cubic SrF2 (space group Fm-3m, no. 225), -0.75% biaxial strain in the (001) plane by GGA-PBEsol → εs 6.9 [expt.: unstrained SrF2 (Fm-3m): static permittivity = 6.45 (single crystal, 300 K, at 8.5 GHz)]
rutile HfO2 by AM05 → calculated smallest direct gap 3.887 eV [expt.: HfO2 (phase not stated): smallest direct gap = 5.9 eV]
ZrSSe, sheet by HSE → calculated band gap 1.34 eV
rhombohedral Pd5SiSn (space group R3m, no. 160), at 12 GPa by PET-MAD-S 1.6 (machine-learned potential) → atomic volume 14.6 Å3/atom
osbornite (TiN), +2% biaxial strain in the (001) plane by GGA-PBEsol → density ρ 5.353 g/cm3, nearest-neighbor distance averaged over all atoms 2.085 angstrom, smallest first-neighbour distance of nitrogen 2.085 angstrom, distance from nitrogen to the furthest atom in its first coordination sphere 2.145 angstrom, out-of-plane strain ε⊥ for the (001) orientation -0.851 % [expt.: unstrained TiN (Fm-3m): density = 5.43 g/cm³ (theoretical density)]
tetragonal intermetallic TaV2Ga2 (space group P4/mbm, no. 127) by GGA-PBE → a 6.826 angstrom, unit-cell edge length c 3.239 angstrom
wurtzite InP (space group P63mc) by GW (G0W0 from PBE) → calculated band gap 1.06 eV [expt.: InP (P63mc): band gap = 1.42 eV (nanostructure, 300 K, photoluminescence)]
rutile TiO2 by GGA-PBE → a 4.647 angstrom, unit-cell edge length c 2.968 angstrom, density ρ 4.139 g/cm3, nearest-neighbor distance averaged over all atoms 1.960 angstrom, shortest interatomic distance involving Ti 1.960 angstrom [expt.: a = 4.6 Å (rutile), density = 4.3 g/cm³ (rutile, specific gravity)]
monoclinic Pb4S2SeTe (space group P2/m, no. 10) by GGA-PBE → atomic volume 29.8 Å3/atom
monoclinic barium copper vanadium oxide Ba3CuVO6 (space group C2/c, no. 15) by PBE+U → a 9.592 angstrom, b-axis lattice constant 10.29 angstrom, unit-cell edge length c 7.072 angstrom, conventional unit-cell parameter β 94.50 degrees
tetragonal PbTiO3 by r2SCAN0 → calculated band gap 4.24 eV
willemite-II Si3N4 (space group I-43d, no. 220), +2.4% uniaxial strain along [111], other dimensions held by GGA-PBE → nearest-neighbor distance averaged over all atoms 1.763 angstrom, smallest first-neighbour distance of silicon 1.761 angstrom, distance from silicon to the furthest atom in its first coordination sphere 1.778 angstrom
rhombohedral manganese sulfide MnS2 (space group R-3m, no. 166) by rev-vdW-DF2 → density of states within about 0.2 eV of the Fermi energy 0.406 states/eV per atom, avg. Fermi velocity vF 2.574 10⁵ m/s, spin polarization near the Fermi level -20.80 %, largest atomic spin magnetic moment 2.712 Bohr magnetons, total energy with respect to the pyrite-type structure -0.500 meV per atom [expt.: MnS2 (pyrite, Pa-3): ordered moment = 5 μB (for Mn)]
hexagonal WO3 (space group P6/mmm, no. 191) by GGA-PBEsol → S-wave velocity of the polycrystalline material 4.269 km/s, θD from the mean sound velocity 570.5 K [expt.: WO3 (phase not stated): Debye temperature = 380 K (1 to 55 K, calorimetric, heat capacity)]
monoclinic TiNb5C3N3 (space group Cm, no. 8), -1.6% biaxial strain in the (010) plane by GGA-PBE → a 13.43 angstrom, b-axis lattice constant 3.166 angstrom, unit-cell edge length c 6.191 angstrom, density ρ 7.654 g/cm3, nearest-neighbor distance averaged over all atoms 2.155 angstrom, smallest first-neighbour distance of niobium 2.111 angstrom
A15 V3Ge (space group Pm-3n, no. 223), -4.5% biaxial strain in the (001) plane by GGA-PBEsol → density of states within about 0.2 eV of the Fermi energy 0.975 states/eV per atom, strain energy 53.81 meV per atom, direction-averaged in-plane stress σip (positive for tension) -17.91 GPa
PtPdSi (space group P3m1) by MACE-MPA-0 (machine-learned potential) → atomic volume 15.4 Å3/atom
hexagonal hafnium nitride HfN (space group P63/mmc, no. 194), +1% biaxial strain in the (0001) plane by PW91 → Fermi-level density of states 0.269 states/eV per atom
beta-quartz SiO2, +0.5% uniaxial strain along [11-20] by non-SCC DFTB (tight binding) → strain energy 0.125 meV per atom, uniaxial stress (+ tensile, − compressive) 0.624 GPa
hexagonal iron boride FeB2 (space group P6/mmm, no. 191), -1.2% uniaxial strain along [0001] by CHGNet 0.3.0 (machine-learned potential) → atomic volume 7.2 Å3/atom [expt.: unstrained FeB2 (P6/mmm): volume = 8.12 Å³/atom (diffraction)]
trigonal ordered W0.5Mo0.5Te2 (space group P-3m1, no. 164) by rev-vdW-DF2 → atomic volume 25.4 Å3/atom
HfSSe, sheet, +2.4% biaxial strain in its plane by GGA-PBEsol (remark: without LO-TO splitting) → maximum zone-center phonon frequency (no LO-TO splitting) 293 cm-1
orthorhombic chromium tantalum oxide CrTaO4 (space group Pmn21, no. 31), spins ferromagnetic by vdW-DF-C09 (remark: doubtful: it includes the strain energy of another functional's geometry) → E_f -2.54 eV per atom
orthorhombic ruthenium selenide RuSe2 (space group Pnnm, no. 58), -1.6% uniaxial strain along [010] by GGA-PBEsol → lowest zone-center optical phonon frequency (negative if imaginary) 125.7 cm-1